First-principles data

Si2Te3 (P-31m) by rev-vdW-DF2 → average volume per atom 28.1 A^3/atom
Mo<sub>2</sub>S<sub>3</sub> (P2<sub>1</sub>/m) by PBEsol → average volume per atom 15.9 A^3/atom; vs experiment: volume = 16.48 Å³/atom (diffraction)
Co3Ni (R-3m), +3% biaxial strain in the (0001) plane by PBEsol → average volume per atom 10.8 A^3/atom
Pb4As2O (I4mm) by r2SCAN → average volume per atom 26.5 A^3/atom
Ba3Bi2O7 (I4/mmm) by MACE-MPA-0 (machine-learned potential) → average volume per atom 18.4 A^3/atom
NaTbSe<sub>2</sub> (R-3m), +3% isotropic strain within the (11-20) plane by PBEsol → average volume per atom 26.3 A^3/atom
Zr<sub>4</sub>Ga<sub>2</sub>S (C2/m) by PBEsol → average volume per atom 18.9 A^3/atom
CdSe (I-43m) by Stillinger-Weber (force field) → average volume per atom 40.4 A^3/atom; vs experiment: CdSe (P63mc): volume = 28.05 Å³/atom (diffraction)
Ca<sub>2</sub>TaO<sub>3</sub> (Immm), 4 GPa by PET-OMat-S (machine-learned potential) → average volume per atom 12.1 A^3/atom
Pd (Fm-3m), -0.75% isotropic strain within the (111) plane by r2SCAN → average volume per atom 14.9 A^3/atom; vs experiment: unstrained Pd (Fm-3m): volume = 14.75 Å³/atom (diffraction)
Nb<sub>10</sub>FeCo (I4/mmm) by PBEsol → average volume per atom 16.2 A^3/atom
WIr<sub>2</sub> (C2/m) by HISS → average volume per atom 14.4 A^3/atom
Ge<sub>2</sub>Bi<sub>2</sub>Se<sub>5</sub> (Cm) by MACE-MPA-0 (machine-learned potential) → average volume per atom 28.9 A^3/atom
BaLuAgS<sub>3</sub> (Cmcm), +0.5% isotropic strain within the (001) plane by r2SCAN → average volume per atom 24.0 A^3/atom
Sc3FeGa3Ge2 (P-62m), +1% biaxial strain in the (10-10) plane by PBEsol → average volume per atom 16.8 A^3/atom
ordered Zr<sub>1.5</sub>Ti<sub>0.5</sub>TaGe<sub>2</sub> (Amm2) by HSE06 → average volume per atom 17.7 A^3/atom
Zn6S2SeTe3 (P3m1) by PET-OMat-S (machine-learned potential) → average volume per atom 25.4 A^3/atom
Ba<sub>2</sub>CdO<sub>3</sub> (Pnma) by PBEsol → average volume per atom 17.7 A^3/atom
Ba<sub>4</sub>Ga<sub>3</sub>Si (Pmm2) by PBEsol → average volume per atom 32.7 A^3/atom
LiMgAsO<sub>4</sub> (I-4) by r2SCAN → average volume per atom 13.0 A^3/atom
MgCdZn2O4 (R3m) by r2SCAN → average volume per atom 12.9 A^3/atom
YScSe<sub>2</sub>O<sub>6</sub>F<sub>2</sub> (Pm), +0.8% isotropic strain within the (010) plane by PBEsol → average volume per atom 15.5 A^3/atom
HfNbMoS<sub>6</sub> (R3) by LDA (remark: not the ground state; doubtful) → average volume per atom 17.9 A^3/atom
NiAs-type MgTe (P6<sub>3</sub>/mmc) by PBEsol → average volume per atom 25.8 A^3/atom; vs experiment: MgTe (P63mc): volume = 33.00 Å³/atom (diffraction)